DFT results

[PET-OMAD-S (machine-learned potential)] rhombohedral Al4C3 (R-3m), [0001] axis strained uniaxially by +1%: elastic strain energy = 1.180 meV per atom, applied uniaxial stress (σ > 0 for tension) = 3.305 GPa
[r2SCAN] SnGeBi2Sb2Te8 (P2) (remark: doubtful: it includes the strain energy of another functional's geometry): formation energy from the elements = -0.08 eV/atom
[TPSS] TlZn3PAs2 (P-6m2): average DOS within approximately ±0.2 eV of the Fermi level = 0.453 states/eV per atom
[PBE] SnTiCa2O6 (P4/mmm) (remark: without LO-TO splitting): highest optical phonon frequency at Γ = 788 cm^-1
[MACE-MPA-0 (machine-learned potential)] Nb2Zr2HfN5 (R3m), (0001) plane strained biaxially by +1.6%, remaining dimensions unchanged: elastic strain energy = 10.40 meV per atom, average of the two in-plane principal stresses (tension taken as positive) = 8.566 GPa
[MACE-MPA-0 (machine-learned potential)] TaLa2KO6 (P4mm): lowest optical phonon frequency at Γ (imaginary shown as negative) = -111.8 cm^-1
[PBEsol] TaSbO5 (I4mm), under 7.5 GPa: cell parameter a = 5.253 Å, c-axis lattice parameter = 8.805 Å, crystal density = 5.231 g/cc, avg. NN distance rNN = 1.862 Å, minimum first-shell distance around O = 1.816 Å, longest O–X distance (X = first-shell neighbor) = 1.901 Å
[GFN1-xTB (tight binding)] W7Ta (C2/m), (001) plane strained biaxially by -2.25%, remaining dimensions unchanged: elastic strain energy = 47.13 meV per atom, average of the two in-plane principal stresses (tension taken as positive) = -22.16 GPa
[LDA] ScAlO3 (C2/m): average electron effective mass = 1.28 mₑ
[PBEsol] Fe2LiNaF6 (Amm2): longest F–X distance (X = first-shell neighbor) = 2.269 Å
[PBE] Al4PAs3 (Amm2), under biaxial strain of -2.4% in the (001) plane: elastic strain energy = 9.813 meV per atom, average of the two in-plane principal stresses (tension taken as positive) = -2.906 GPa
[PBE] Al2PSb (R3m), (0001) plane strained biaxially by +1.6%, remaining dimensions unchanged: lowest optical phonon frequency at Γ (imaginary shown as negative) = 79.60 cm^-1
[SCAN] B2 YAu: average volume per atom = 22.6 A^3/atom [measured: volume = 22.54 Å³/atom (diffraction)]
[r2SCAN] NbW2TiO8 (Pmmm), [010] axis strained uniaxially by +2%: average DOS within approximately ±0.4 eV of the Fermi level = 0.456 states/eV per atom, elastic strain energy = 6.451 meV per atom, applied uniaxial stress (σ > 0 for tension) = 9.694 GPa
[WC] MoWN2 (Pmm2), uniaxial ε_[100] = +1.5%, ε⊥ = 0: average DOS within approximately ±0.2 eV of the Fermi level = 0.535 states/eV per atom, average vF = 5.263 10⁵ m/s
[LDA] ZrTiSeS3O2, sheet (remark: doubtful): ionisation energy = 5.37 eV
[PBE0@PBE] SnZn2SiO6 (R3): calculated energy gap = 4.96 eV
[PBE0@PBE] CaPbTe2 (P4/mmm), +1.6% biaxial strain in the (001) plane: calculated min. direct gap = 2.060 eV
[LDA] WSSe (P-6m2): average volume per atom = 18.2 A^3/atom
[PBE] IrCo2Ga3 (P4/mmm): magnetic moment per atom = 0.10 μB per atom
[LDA] VB (Fm-3m): elastic tensor component C44 = 116.0 GPa, Poisson's ratio νH in the Hill approximation = 0.242, isotropic aggregate VP = 9.354 km/s, speed of sound (shear waves, polycrystal) = 5.460 km/s, θD from the mean sound velocity = 856.8 K
[PBE] GeZrN2 (R-3m): cell parameter a = 3.274 Å, c-axis lattice parameter = 16.93 Å, crystal density = 6.082 g/cc, avg. NN distance rNN = 2.301 Å
[PBEsol] TaW2Mo (P2/m): average DOS within approximately ±0.2 eV of the Fermi level = 0.376 states/eV per atom, average vF = 7.744 10⁵ m/s
[PET-MAD-S 1.6 (machine-learned potential)] Cd2ZnNa6 (C2/m): GH = 6.78 GPa, Hill-averaged Young's modulus = 17.76 GPa, Poisson's ratio νH in the Hill approximation = 0.309, isotropic aggregate VP = 2.974 km/s, speed of sound (shear waves, polycrystal) = 1.565 km/s, θD from the mean sound velocity = 170.5 K